Calculated properties

Within PBE, tetragonal WS₃ [P4/nmm] is found to have a crystal density of 3.564 g/cm³, a ⟨dNN⟩ of 2.225 Å, an a-axis lattice constant of 6.350 Å and a shortest W–X distance (X any atom) of 2.126 Å.

Within PET-MAD-S 1.6 (machine-learned potential), PbSi4C4Sn [R3m] (remark: doubtful: it includes the strain energy of another functional's geometry) is found to have a formation energy per atom of -0.09 eV atom⁻¹.

cubic MnPtNiIn [F4̄3m] was studied in PET-OMat-S (machine-learned potential), where its formation energy per atom equals -0.25 eV atom⁻¹.

Measurements on Sn (I41/amd) find a = 5.831, c = 3.182 Å (beta, tetragonal) and a density of 7.29 g/cm³ (β (white, body-centred tetragonal)). Within PBEsol, beta-Sn [I41/amd] is found to have an a-axis lattice constant of 5.824 Å, a unit cell dimension c of 3.166 Å, a crystal density of 7.344 g/cm³ and a ⟨dNN⟩ of 3.017 Å.

In experiments on HfN (Fm-3m), the bulk modulus is 306 GPa (rock salt). rock-salt HfN [Fm-3m] was studied in PW91, where its incompressibility equals 272 GPa.

When GeBi2Te4 (R-3m) is measured, the volume is 29.61 Å³/atom (diffraction). Within LDA, rhombohedral GeBi₂Te₄ [R3m] is found to have a V/N of 31.0 Å³/atom.

A sheet of MoTe2 was studied in PBE, where its ionization potential equals 4.90 eV.

tetragonal Co₂Cu [I4/mmm] was studied in PBE, where its ħω_p,c equals 5.904 eV, its bulk resistivity × MFP, directional mean equals 6.043 10⁻¹⁶ Ω m², its ab-plane ρ × λ equals 5.309 10⁻¹⁶ Ω m² and its ρ0λ along c equals 8.351 10⁻¹⁶ Ω m².

GeScSbSe4 [I-4m2] (-2.4% uniaxial strain along [001]) was studied in PET-OMat-S (machine-learned potential), where its E_strain equals 5.889 meV per atom and its axial stress under uniaxial loading (tensile positive) equals -3.238 GPa.

Within MACE-MPA-0 (machine-learned potential), monoclinic Au₅Cu₃Sn₈ [C2/m] (biaxial ε∥ = -0.75%, (001) plane) is found to have an E_strain of 0.604 meV per atom and a mean in-plane normal stress in the tension-positive convention of -0.584 GPa.

Within MACE-MPA-0 (machine-learned potential), BeCdZnS3 [P3m1] is found to have an elastic stiffness coefficient c44 of 21.76 GPa, a Hill-averaged Poisson ratio of 0.319, an aggregate compressional wave velocity VP of 4.998 km s⁻¹, a S-wave velocity of the polycrystalline material of 2.575 km s⁻¹ and a Debye temperature ΘD from the average sound velocity of 315.8 K.

A 2D form of GeSe was studied in PBEsol, where its ionization potential equals 4.29 eV.

rhombohedral Hf₅CN₄ [R3̄m] was studied in PET-OMat-S (machine-learned potential), where its formation energy per atom equals -1.67 eV atom⁻¹.

trigonal LaYS₃ [P3m1] was studied in PBEsol, where its V/N equals 24.0 Å³/atom.

Within PBEsol, delafossite AgInO₂ [R3̄m] (biaxial ε∥ = -2.4%, (101̄0) plane) is found to have an E_strain of 14.23 meV per atom and a mean in-plane normal stress in the tension-positive convention of -6.667 GPa.

In the lab, unstrained BeO (wurtzite, P63mc) shows a band gap of 10.5 eV (approximate value). Within HSE06@PBE, wurtzite BeO [P63mc] (-1% biaxial strain in the (0001) plane) is found to have a theoretical E_gap of 9.68 eV.